First-principles data

HSE predicts that the Ni-In compound Ni4In5 (I4/mmm, No. 139) has a volume of 16.7 Å³/atom. r²SCAN predicts that NaCaIrH6 (sodium calcium iridium hydride) (P4/nmm, No. 129) (biaxially strained by +1.6% in the (001) plane) has a volume of 10.8 Å³/atom. r2SCAN+D3(BJ)-ATM predicts that C4H8N2O2Se (P-1, No. 2) (biaxially strained by -0.5% in the (010) plane) has a volume of 9.7 Å³/atom. rVV10 gives XeF3 (P21/c, No. 14) a volume of 18.2 Å³/atom. BEEF-vdW gives the Ta-Mo-Os compound Ta2MoOs (Fm-3m, No. 225) a volume of 16.5 Å³/atom. PET-MAD-S 1.6 (machine-learned potential) predicts that NbZn2In (P4/mmm) has a volume of 16.7 Å³/atom. GGA-PBEsol predicts that PtAuS2 (platinum gold sulfide) (P2/m, No. 10) has a volume of 19.1 Å³/atom. r²SCAN predicts that ordered Sn0.4Ge0.6S0.2Te0.8 (C2/m, No. 12) has a volume of 27.5 Å³/atom. GGA-PBEsol predicts that Ti8Ir (I4/mmm) (at 4 GPa) has a volume of 15.4 Å³/atom. GGA-PBEsol gives YWN3 (P21/m) a volume of 15.4 Å³/atom. rev-vdW-DF2 predicts that SbN9 (R-3, No. 148) (at 0.5 gigapascals) has a volume of 13.9 Å³/atom. TM gives UIr3 (Pm-3m) a volume of 16.0 Å³/atom. In the lab, it shows a volume of 16.28 Å³/atom (diffraction). SevenNet-0+D3(BJ) (machine-learned potential) gives beta-GaSe (P63/mmc) a volume of 24.8 Å³/atom. Experimentally, GaSe (P63/mmc) has a volume of 24.13 Å³/atom (diffraction). rev-vdW-DF2 predicts that PbZnSSe (R3m, No. 160) (at 1 gigapascals) has a volume of 27.0 Å³/atom. LAK predicts that Pb4MgS5 (lead magnesium sulfide) (I4, No. 79) has a volume of 26.6 Å³/atom. PET-OMat-S (machine-learned potential) gives ordered Sr0.5Ca0.5Mg2Cu2 (P-1, No. 2) a volume of 22.3 Å³/atom.